DFT results

Calculations on WTe2 in Pmn21 with rev-vdW-DF2 yield a calculated band gap of 0.00 eV. Measurements on WTe2 (1T' monolayer, Pmn21) find a band gap of 0.06 eV (monolayer, film, doped, ARPES).
With DFT-LDA, we obtain for rhombohedral In2Ga3As3Sb2 in R3m an E_f of -0.12 eV per atom.
Calculations on spinel ZnSc2O4 with DFT-LDA (remark: doubtful: it includes the strain energy of another functional's geometry) yield an E_f of -3.35 eV per atom.
Calculations on a sheet of Hf6S10TeSe (+2% biaxial strain in its plane) with DFT (PBE) yield an IP of 5.86 eV.
Calculations on trigonal ZrPI in P3m1 with PBE+D3(BJ) yield a C13 of 7.92 GPa, a C33 of 49.55 GPa, a C44 of 14.71 GPa and a ν_VRH of 0.203.
Calculations on tetragonal Sc2PBr3 in P4/mmm with BLYP yield a density of states within about 0.2 eV of the Fermi energy of 0.428 states/eV per atom, an isotropic shear modulus μ (Hill approximation) of 29.31 GPa, an isotropic Young's modulus in the Voigt–Reuss–Hill (VRH) scheme of 73.78 GPa, a C11 of 106.0 GPa, a C12 of 27.26 GPa and a C13 of 12.05 GPa.
With PBE+D3(BJ), we obtain for Ga2SeS in P3m1 a calculated minimum vertical band gap of 1.036 eV.
With SevenNet-0 (machine-learned potential), we obtain for orthorhombic Zr3SiO8 in Pmmm a V/N of 10.5 Å^3/atom.
With DFT (PBEsol), we obtain for NbRu2Co in P4/mmm a density of states within about 0.2 eV of the Fermi energy of 1.105 states/eV per atom and a mean carrier speed at the Fermi energy of 3.811 10⁵ m/s.
With DFT (PBE), we obtain for trigonal Ce2S2Te in P-3m1 a V/N of 28.8 Å^3/atom.
With PBE0, we obtain for low quartz (silicon dioxide) a calculated band gap of 8.41 eV. In experiments on it, the band gap is 8.9 eV (hexagonal, direct).
With DFT (PBEsol), we obtain for Pt7Rh3 in P3m1 (remark: doubtful) a largest local spin magnetic moment μ_spin of 0.231 μB.